Calculated properties

r²SCAN+D3(BJ) predicts that C6HCl2N3O6 in C2 has a computed Eg of 3.0 eV.
rVV10 predicts that TaMnCu6 in P4/mmm (on the lattice of TaMnNi6) has a density of states N(E) averaged over approximately EF ± 0.2 eV of 1.016 states/eV per atom, a spin polarisation in the vicinity of the Fermi level of -32.55 %, a maximum site-projected spin moment of 3.478 Bohr magnetons and an atomic orbital magnetic moment (most magnetic element) of 0.013 Bohr magnetons.
r²SCAN gives RbSc2Se4Tl in P-6m2 a volume per atom of 27 Å3/atom.
HSE06 predicts that AlC2SiTi4 in P-6m2 has a computed Eg of 0.0 eV.
r²SCAN+D3(BJ) gives MoReTe4 in P21/m a lattice parameter a of 6.292 Å, a b of 3.467 Å, a length of lattice vector c of 14.11 Å, a density ρ of 8.578 g/cm³, an average nearest-neighbour interatomic distance of 2.698 Å and a lattice angle β of the conventional cell of 94.65 °.
PBEsol predicts that R-phase BiFeO3 has a conduction-band effective mass of 3.88 m_e.
PET-MAD-S 1.6 (machine-learned potential) gives U2Zr in P6/mmm a K0 of 98 GPa.
PBEsol gives Ge6Ir7Zr4 in Im-3m (fixed Zr4Co7Ge6 cell) a density of states N(E) averaged over approximately EF ± 0.4 eV of 0.238 states/eV per atom.
r²SCAN gives Fe2Si in P-62m (under 6 GPa) a density of states N(E) averaged over approximately EF ± 0.2 eV of 0.519 states/eV per atom, a spin polarisation in the vicinity of the Fermi level of -63.12 % and a maximum site-projected spin moment of 2.515 Bohr magnetons.
PBEsol+DMFT gives HfSe6TiV in Cm a maximum long-time d-shell magnetic moment in the paramagnetic phase of 1.187 Bohr magnetons, a max. d-shell μ_inst of 2.054 Bohr magnetons and a m*/m_band of 1.879.
HSE06+D3 predicts that Bi4SSeTe4 in P2/m ([010] axis strained uniaxially by -1.5%) has a computed Eg of 0.8 eV.
WC gives CMn2 in C2/m (up-up-down-down antiferromagnetic order) a total magnetic moment per atom of 0.0 Bohr magnetons per atom.
r²SCAN gives CaMgO10Ti4 in Amm2 ([001] axis strained uniaxially by -1%) a directionally averaged hole effective mass (harmonic mean) of 2.483 m_e, an energy relative to the unstrained structure of 0.448 meV atom⁻¹ and a uniaxial normal stress (compression negative) of -1.037 GPa.
SCAN+rVV10 predicts that C2Cl4N3P in Cmcm ((001) in-plane biaxial strain of -0.5%) (remark: doubtful) has a conduction-band effective mass of 4.92 m_e.
MACE-MPA-0 (machine-learned potential) gives CaCu5-type Co5Gd (remark: not the ground state) a volume per atom of 14 Å3/atom. As measured, it has a volume of 14.12 Å³/atom (diffraction).
SCAN+rVV10 gives As4Ga2In3N in Cm a volume per atom of 23 Å3/atom.
r²SCAN+rVV10 predicts that C10H7F2N3O in P-1 (remark: doubtful) has a directionally averaged hole effective mass (harmonic mean) of 2.166 m_e.
GW (G0W0 from r²SCAN) gives HP1-S2Si (strained +1.2% in shear between [010] and [100]) a computed Eg of 5.0 eV.
PET-MAD-S 1.6 (machine-learned potential) predicts that C2GeHf3 in P63/mmc (remark: without LO-TO splitting) has a maximum zone-center phonon frequency (no LO-TO splitting) of 617 cm^-1.
HSE06 predicts that Li5MnPt6 in Immm (NSP calculation) (remark: doubtful: it includes the strain energy of another functional's geometry) has an energy difference ΔE with respect to the ferromagnetically initialised state of 3440 meV per Mn atom.
r²SCAN gives Ni3Pd in I4/mmm a lowest optical phonon frequency at Γ (imaginary shown as negative) of 115.2 cm^-1.
HSE06 predicts that CsNbS2 in P-6m2 has an enthalpy of formation of -1.2 eV per atom.
HSE06+D3 gives GaO3Y in P4mm (fixed BiGaO3 cell) a computed minimum direct energy gap of 5.008 eV and a directionally averaged hole effective mass (harmonic mean) of 0.951 m_e.
HSE06 predicts that Cs3NbO4 in Imm2 (+1.5% biaxial strain in the (001) plane, other dimensions held) has an average nearest-neighbour interatomic distance of 2.215 Å, a shortest Cs–neighbor distance in the first coordination shell of 2.796 Å and a maximum first-shell Cs–neighbour separation r_max of 3.182 Å.